Q: What does DFT-PBEsol give for monoclinic Si$_6$Sn$_5$ (space group C2/c) (P = 6 GPa)?
A: The volume per atom is 20 Å3/atom.

Task: estimate the DFT (LDA) result for rhombohedral Nb$_3$P$_5$Ta$_2$ (space group R$\bar{3}$m).
Answer: volume per atom 16 Å3/atom

In the lab, MgCl2 (R-3m) shows a volume of 21.88 Å³/atom (diffraction).
Q: What does rev-vdW-DF2 give for CdCl2-type magnesium chloride?
A: The volume per atom is 22 Å3/atom.

Q: What does GFN1-xTB (tight binding) give for rhombohedral GeSn (space group R$\bar{3}$m) (under uniaxial strain of +1.5% in the [11$\bar{2}$0] direction)?
A: The volume per atom is 29 Å3/atom.

In experiments on Ba2In2O5 (Ima2), the volume is 16.97 Å³/atom (diffraction).
Task: estimate the PBE+D3 result for brownmillerite barium indate.
Answer: volume per atom 18 Å3/atom

As measured, LiAlO2 (P41212) has a volume of 10.43 Å³/atom (345 K, diffraction).
Task: estimate the DFT-PBE result for delta-lithium aluminate.
Answer: volume per atom 8 Å3/atom

Task: estimate the DFT (r2SCAN) result for orthorhombic O$_8$Ru$_3$Ti (space group Immm) (ε$_{biax}$ = +0.8% in the (001) plane).
Answer: volume per atom 11 Å3/atom

Task: estimate the DFT-PBEsol result for tetragonal Al$_2$CaO$_6$Ti (space group P4/mmm).
Answer: volume per atom 10 Å3/atom

Q: What does DFT (r2SCAN) give for orthorhombic O$_6$Sn$_2$TiZr (space group Pmm2) (under uniaxial strain of -1.5% in the [010] direction)?
A: The volume per atom is 14 Å3/atom.

Task: estimate the DFT-PBE result for monoclinic Ge$_2$MgSb$_4$Sn (space group Cm) (under uniaxial strain of -3% in the [010] direction).
Answer: volume per atom 27 Å3/atom

Task: estimate the DFT (LDA) result for ZrBeSi (space group P63/mmc) (-3% biaxial strain in the (11-20) plane).
Answer: volume per atom 13 Å3/atom

Experimentally, unstrained SiO2 (P6222) has a volume of 13.23 Å³/atom (diffraction).
Task: estimate the Tersoff (force field) result for high quartz (silica) (ε$_{biax}$ = +1% in the (0001) plane).
Answer: volume per atom 14 Å3/atom